Calculated properties

According to SevenNet-0 (machine-learned potential), rubidium fluorosulfite in P21/m (+2% biaxial strain in the (001) plane) has a volume of 21.8 Å³ per atom. Measurements on unstrained RbSO2F (P21/m) find a volume of 19.46 Å³/atom (diffraction).
According to DFT-PBE, B2 NiAl in Pm-3m (+2% uniaxial strain along [111]) has a volume of 12.3 Å³ per atom. In experiments on unstrained NiAl (Pm-3m), the volume is 11.96 Å³/atom (diffraction).
At the DFT-r2SCAN level, AgInSn2 in P-6m2 shows a volume of 26.0 Å³ per atom.
At the DFT-PBEsol level, ordered Si0.5Ge0.25Sn0.25 in Cm (-1% uniaxial strain along [100]) shows a volume of 23.6 Å³ per atom.
According to DFT-PBE, VHfTaC3 in P3m1 (+1.5% biaxial strain in the (0001) plane) has a volume of 11.1 Å³ per atom.
According to PET-OMat-S (machine-learned potential), NaTl-type LiIn has a volume of 20.5 Å³ per atom. Measurements on it find a volume of 19.53 Å³/atom (diffraction).
According to MS2, K2Y2S3O in Pm has a volume of 23.9 Å³ per atom.
According to DFT-PBEsol, Nb in Im-3m has a volume of 17.5 Å³ per atom. When it is measured, the volume is 18.56 Å³/atom (diffraction).
According to WC, ordered Ga0.5Al0.5P in P3m1 has a volume of 20.4 Å³ per atom.
At the DFT-PBEsol level, scrutinyite (plumbic oxide) shows a volume of 13.7 Å³ per atom. In experiments on PbO2 (Pbcn), the volume is 13.49 Å³/atom (diffraction).
According to DFT (LDA), Li2PbNAs in P4/mmm has a volume of 15.3 Å³ per atom.
According to GFN1-xTB (tight binding), ordered In0.8Ga0.2P0.6As0.4 in R3m has a volume of 26.0 Å³ per atom.